| crystal | space group | system | method | remark | result | measured |
|---|---|---|---|---|---|---|
| TiMoN | P4/nmm | - | GGA-PBEsol | without LO-TO splitting | highest phonon wavenumber at q = 0 (without LO–TO splitting) 635 cm^-1 | - |
| Cd$_2$GeSiP$_4$ | I$\bar{4}$, No. 82 | Se replacing P ($\mathrm{Se_{P}}$), substitution level 1/20 | r²SCAN | - | a-axis lattice constant 5.745 Å; c-axis length 10.73 Å; average distance from the impurity site to the 4 nearest atoms 2.611 Å; ΔV/V (per-atom volumes) 1.396 % | - |
| Au$_2$Ag$_6$Sb | Immm, No. 71 | - | r2SCAN+rVV10 | - | cell volume per atom 18.0 Å³/atom | - |
| Ta$_2$InSe$_2$S$_2$ | Cm, No. 8 | neutral Se-site vacancy ($\mathrm{V_{Se}}$), 35-atom supercell | MGGAC | - | DOS within ~0.4 eV of E$_F$ 0.402 states/eV per atom | - |
| Ti$_3$Ru(110) surface | Fm$\bar{3}$m, No. 225 | 8.8 Å thick film | r²SCAN | - | mean nearest-neighbour (NN) spacing 2.615 Å; geometric slab thickness excluding atomic radii 7.155 Å; minimum distance between any two atoms 2.510 Å | - |
| TiHg | - | (101) film, about 14 Å thick, with Pd for the outermost Hg | PBEsol+DMFT | - | maximum dynamically screened moment of a d shell in the paramagnetic state 0.839 μ_B; largest instantaneous d-shell magnetic moment 1.861 μ_B; quasiparticle mass enhancement 1.625 | - |
| Ga$_3$AlN$_4$ | I$\bar{4}$2m, No. 121 | - | r²SCAN | - | a-axis lattice constant 4.472 Å; c-axis length 8.936 Å | - |
| Ge$_{11}$C | C2, No. 5 | - | r²SCAN | - | calculated bandgap 0.32 eV | - |
| Ag3Cu2 | P4mm | - | GGA-PBEsol | - | DOS within ~0.4 eV of E$_F$ 0.282 states/eV per atom | - |
| CdHgZn$_2$Te$_4$(010) surface | Cm, No. 8 | 6.6 Å thick film | r²SCAN | - | E$_{vac}$ − E$_{CBM}$ 3.53 eV | - |
| Cd2ZnSe3 | P3m1 | (11-20) surface, 10.5 Å film | HISS | - | calculated direct band gap 2.623 eV | bulk Cd2ZnSe3 (alloy, P63mc): band gap 1.99 eV (295 K, photoluminescence) |
| AuIn$_2$ | Fm$\bar{3}$m, No. 225 | Ge replacing Au ($\mathrm{Ge_{Au}}$), substitution level 1/8 | r²SCAN | - | a-axis lattice constant 6.607 Å; average distance from the impurity site to the 8 nearest atoms 2.921 Å; ΔV/V (per-atom volumes) 1.553 % | - |
| BaCuAlSi$_2$(100) surface | I$\bar{4}$m2, No. 119 | 4.3 Å thick film | vdW-DF3-opt1 | - | calculated bandgap 0.00 eV | - |
| SrHOBr(010) surface | C2/m, No. 12 | 10.6 Å thick film | r2SCAN+D3(BJ) | - | calculated bandgap 4.68 eV | - |
| Zr2AuAl2 | C2/m | Pd substituting for Au, 25% Pd | r²SCAN | - | a-axis lattice constant 10.28 Å; cell length b 4.211 Å; c-axis length 9.867 Å; average distance from the impurity site to the 4 nearest atoms 2.494 Å; ΔV/V (per-atom volumes) -0.549 % | - |
| ZrSnS$_4$ | Cm, No. 8 | two-dimensional crystal, 1-layer | r2SCAN+SOC | - | IP 6.88 eV | - |